DFT-PBE gives Cd2SeS (P-4m2) an elastic Debye temperature of 199.5 K. WC gives a neutral Al monovacancy (VAl) in Ag2AlGaTe4 (I-4) (32-atom cell) a calculated widest gap near the Fermi level of 0.650 eV and a calculated gap between filled and empty levels of 0.000 eV. DFT-PBEsol predicts that NaLaS2 (110) (I4_1/amd) (8.1 Å film) has an ionization energy of 4.73 eV. PBE+D3(BJ) gives Ta2PdS6 (C2/m) a lattice constant a of 11.58 Å, a lattice constant b of 3.247 Å, a lattice constant c of 9.843 Å, a density of 6.532 g/cm³, a mean distance to the nearest neighbour of 2.401 Å and a β of the conventional cell of 114.8 °. As measured, Ta2PdS6 (C2/m) has a = 11.787, b = 3.272, c = 9.971 Å (diffraction, on the paper's own axes). rev-vdW-DF2 gives YRu2Si2 (100) (I4/mmm) (8.3 Å film) (remark: doubtful: it includes the strain energy of another functional's geometry) a surface energy of 2.46 J/m². SevenNet-l3i5+D3(BJ) (machine-learned potential) gives a 2D slab of Th2SeS5 (Pm) (1 layer) a cleavage energy of 0.32 J/m². rev-vdW-DF2 predicts that a 2D slab of alpha-GeS (2 layers) has a calculated smallest direct gap of 1.400 eV. As measured, bulk GeS (Pnma) has a smallest direct gap of 1.59 eV (single crystal, 295 K, photoreflectance). DFT-PBEsol predicts that a 2D slab of HfZrSe2Te2 has a lattice constant a of 3.802 Å, a lattice constant b of 6.589 Å, a mean distance to the nearest neighbour of 2.722 Å, a height between the outermost atoms of 3.363 Å and a mean distance from Zr to its 6 nearest neighbours of 2.777 Å. PBE0@PBE gives a 2D slab of Ge2TeSe (Pmc2_1) (2 layers) (remark: doubtful: the cells may differ in a second way, such as a distortion that only some of them made, so their differences needn't come from the stated change) an ionization energy of 4.73 eV. DFT-PBEsol predicts that a neutral Co monovacancy (VCo) in Co2ZrSi2 (I4/mmm) (25-atom cell) has a mean outward shift of the defect site's first shell of neighbours of -0.252 Å and a largest shift of a host atom of 0.253 Å. DFT-PBEsol predicts that Mn substituting for Li (next to 4 Ga and 4 Li) in Li2AuGa (F-43m) (1 in 16) has a lattice constant a of 6.162 Å, a mean distance from the doped site to its 8 nearest neighbours of 2.681 Å and a change in volume per atom of -0.489 %. DFT-PBE predicts that NaNbO3 (11-20) (R3c) (8.2 Å film) (remark: doubtful: it includes the strain energy of another functional's geometry) has a surface energy of 0.89 J/m².